We ran r²SCAN+rVV10 on Tl2Se2O7 (C2/c) and found that its net spin moment is 0.0 Bohr magnetons per atom.
We ran r2SCAN meta-GGA on the (11-20) surface of YNi3Cu2 (P6/mmm) (no spin) and found that its γ_surf is 1.9 J/m2.
We ran r2SCAN meta-GGA on Pd3Hg (Cmmm) and found that its mass density is 13.36 g/cc, its cohesive energy (E_coh) is 3.31 eV per atom and its DOS at the Fermi level is 0.85 per eV per atom.
When La3MnAlS7 (P63) is calculated with r2SCAN meta-GGA, the mass density is 4.35 g/cc, the formation energy ΔE_cp relative to the most competing phases is -21 meV per atom and the cohesive energy (E_coh) is 5.34 eV per atom.
We ran r2SCAN meta-GGA on YZnWO5 (Pbam) and found that its mass density is 7.20 g/cc, its formation energy ΔE_cp relative to the most competing phases is 64 meV per atom and its cohesive energy (E_coh) is 6.08 eV per atom.
We ran r2SCAN meta-GGA on AgBF4 (I-4) and found that its calculated energy gap is 3.5 eV.
When KCa2LaFe2O6(TeO3) (P21) is calculated with r2SCAN meta-GGA, the mass density is 4.56 g/cc, the formation energy ΔE_cp relative to the most competing phases is 65 meV per atom and the cohesive energy (E_coh) is 5.23 eV per atom.
When Zr replacing Ta (Zr_Ta) in Ta2O5 (Pmmn) is calculated with derived from HSE06, and from the study of a defect (r²SCAN, against HSE06's band edges, with one trapped carrier's self-interaction removed), the impurity acceptor level depth, measured from the closest band edge is 0.67 eV.
We ran r2SCAN meta-GGA on Mo2Pd (P-1) (spin-restricted) and found that its calculated energy gap is 0.0 eV.
We ran r²SCAN+rVV10 on FrSbS3 (P21) and found that its cell volume per atom is 33 A^3/atom.
We ran r2SCAN meta-GGA on a neutral O monovacancy (V_O) in BeGa2O4 (Fd-3m) and found that its change in net spin moment caused by a single vacancy is 0.00 μ_B.
We ran GW (G₀W₀@r²SCAN) on LiHF2 (R-3m) and found that its calculated energy gap is 13.9 eV.
We ran r²SCAN+rVV10 on W23Sn3Bi3 (Pma2) and found that its mass density is 15.94 g/cc, its formation energy ΔE_cp relative to the most competing phases is 54 meV per atom, its cohesive energy (E_coh) is 7.23 eV per atom and its DOS at the Fermi level is 0.40 per eV per atom.
When Ta2Te2O11 (Imm2) is calculated with r2SCAN meta-GGA, the formation enthalpy is -1.9 eV per atom.
When CsBa4Hf2Ta3O16 (P4/mmm) is calculated with r2SCAN meta-GGA, the weighted surface energy of the Wulff shape is 0.49 J/m2, the fractional area of the dominant set of symmetry-equivalent faces on the Wulff polyhedron is 68 %, the equilibrium morphology flatness is 4.41, the elongation of the Wulff shape is 1 and the E_form (5 nm NP) is -3.241 eV per atom.
When Ta2C (Pbcn) is calculated with r2SCAN meta-GGA, the cell volume per atom is 14 A^3/atom. Experiment gives Ta2C (P-3m1) a volume of 13.77 Å³/atom (293 K, diffraction).